{"formula": "jeppeite (K2Ti6O13)", "sg": "C2/m", "xc": "PBEsol", "unit-cell parameter a [angstrom]": 15.560, "b-axis length [angstrom]": 3.781, "c-axis length [angstrom]": 9.104, "unit-cell angle β [°]": 99.73}
{"formula": "CdCl2-type cobalt chloride", "xc": "LAK", "unit-cell parameter a [angstrom]": 3.615, "c-axis length [angstrom]": 17.225, "experiment": "a = 3.544 Å (CdCl2 type)"}
{"formula": "CsCl-type ammonium chloride", "sg": "P-43m", "xc": "BEEF-vdW", "unit-cell parameter a [angstrom]": 3.950}
{"formula": "delta-yttrium dihydride", "xc": "PBE", "unit-cell parameter a [angstrom]": 5.206, "experiment": "a = 5.199 Å (fluorite type)"}
{"formula": "Sr2ZnSn2OS6", "sg": "P-42_1m", "xc": "vdW-DF2", "unit-cell parameter a [angstrom]": 9.934, "c-axis length [angstrom]": 6.531, "experiment": "a = 9.664, c = 6.33 Å (tetragonal)"}
{"formula": "monazite europium phosphate", "xc": "r2SCAN+D3", "unit-cell parameter a [angstrom]": 6.345, "b-axis length [angstrom]": 6.883, "c-axis length [angstrom]": 8.032, "unit-cell angle β [°]": 126.50, "experiment": "b = 6.864 Å (powder X-ray diffraction, on the paper's own axes)"}
{"formula": "dhcp lanthanum", "sg": "P6_3/mmc", "xc": "B3LYP", "unit-cell parameter a [angstrom]": 3.877, "c-axis length [angstrom]": 12.492, "experiment": "a = 3.75 Å (hcp, 298 K)"}
{"formula": "lanthanum hexaboride (LaB6)", "sg": "Pm-3m", "xc": "r2SCAN0", "unit-cell parameter a [angstrom]": 4.141, "experiment": "a = 4.156 Å (cubic hexaboride, 300 K, neutron powder diffraction)"}
{"formula": "Cs2SnP2Se6", "sg": "P2_1/c", "xc": "HSE06", "unit-cell parameter a [angstrom]": 10.053, "b-axis length [angstrom]": 13.355, "c-axis length [angstrom]": 11.638, "unit-cell angle β [°]": 94.68}
{"formula": "rock-salt niobium nitride", "xc": "PBE0", "unit-cell parameter a [angstrom]": 4.380, "experiment": "a = 4.4 Å (fcc)"}
{"formula": "pretulite (scandium phosphate)", "xc": "SCAN", "unit-cell parameter a [angstrom]": 6.582, "c-axis length [angstrom]": 5.780, "experiment": "a = 6.573, c = 5.792 Å (powder X-ray diffraction)"}
{"formula": "GdPt2", "sg": "Fd-3m", "xc": "vdW-DF3-opt2", "unit-cell parameter a [angstrom]": 7.674, "experiment": "a = 7.637 Å (MgCu2 type)"}
{"formula": "Magnéli phase tetravanadium heptoxide", "xc": "r2SCAN0", "unit-cell parameter a [angstrom]": 5.516, "b-axis length [angstrom]": 6.806, "c-axis length [angstrom]": 6.930, "interaxial angle alpha [°]": 63.34, "unit-cell angle β [°]": 71.59, "angle between the a and b axes [°]": 76.81, "experiment": "a = 5.504 Å (four-circle X-ray diffraction, on the paper's own axes)"}
{"formula": "EuSe2", "sg": "I4/mcm", "xc": "r2SCAN", "unit-cell parameter a [angstrom]": 6.379, "c-axis length [angstrom]": 7.703, "experiment": "a = 6.396, c = 7.859 Å (tetragonal, single crystal, 273 K, single-crystal X-ray diffraction)"}
{"formula": "chalcopyrite copper gallium sulfide", "sg": "I-42d", "xc": "HSE06", "unit-cell parameter a [angstrom]": 5.362, "c-axis length [angstrom]": 10.540, "experiment": "a = 5.36, c = 10.49 Å (chalcopyrite, 298 K)"}
{"formula": "LaRhO3", "sg": "Pnma", "xc": "HSEsol", "unit-cell parameter a [angstrom]": 5.651, "b-axis length [angstrom]": 7.808, "c-axis length [angstrom]": 5.456, "experiment": "a = 3.94 Å (perovskite, only a listed, on the paper's own axes)"}
{"formula": "cubic vanadium nitride", "xc": "vdW-DF3-opt2", "unit-cell parameter a [angstrom]": 4.094, "experiment": "a = 4.14 Å (cF8)"}
{"formula": "beta-iron monoboride", "sg": "Pnma", "xc": "BEEF-vdW", "unit-cell parameter a [angstrom]": 5.441, "b-axis length [angstrom]": 2.948, "c-axis length [angstrom]": 4.035, "experiment": "a = 5.505 Å (powder XRD, on the paper's own axes)"}
{"formula": "jacobsite (manganese ferrite)", "xc": "r2SCAN+U", "unit-cell parameter a [angstrom]": 8.532, "experiment": "a = 8.517 Å (spinel, fired 1400 °C in air, water quenched)"}
{"formula": "fergusonite lanthanum niobate", "xc": "HSEsol", "unit-cell parameter a [angstrom]": 7.220, "b-axis length [angstrom]": 11.373, "c-axis length [angstrom]": 5.129, "unit-cell angle β [°]": 130.08, "experiment": "a = 5.558, b = 11.529, c = 5.201 Å (monoclinic fergusonite, 300 K, I2/a setting, powder XRD, on the paper's own axes)"}
{"formula": "BaFe2Se3", "sg": "Pnma", "xc": "rev-vdW-DF2", "unit-cell parameter a [angstrom]": 11.587, "b-axis length [angstrom]": 5.354, "c-axis length [angstrom]": 9.049, "experiment": "a = 12, b = 5.471, c = 9.216 Å (300 K, diffraction, on the paper's own axes)"}
{"formula": "Pd2Ga", "sg": "Pnma", "xc": "revPBE+D3", "unit-cell parameter a [angstrom]": 5.422, "b-axis length [angstrom]": 4.051, "c-axis length [angstrom]": 7.744, "experiment": "a = 5.483, b = 4.056, c = 7.786 Å (295 K, diffraction, on the paper's own axes)"}
{"formula": "frohbergite (iron ditelluride)", "xc": "vdW-DF-cx", "unit-cell parameter a [angstrom]": 5.205, "b-axis length [angstrom]": 6.193, "c-axis length [angstrom]": 3.845, "experiment": "a = 5.29, b = 6.27, c = 3.86 Å (on the paper's own axes)"}
{"formula": "rutile zinc fluoride", "xc": "r2SCAN+D4", "unit-cell parameter a [angstrom]": 4.691, "c-axis length [angstrom]": 3.123, "experiment": "a = 4.72, c = 3.14 Å (rutile)"}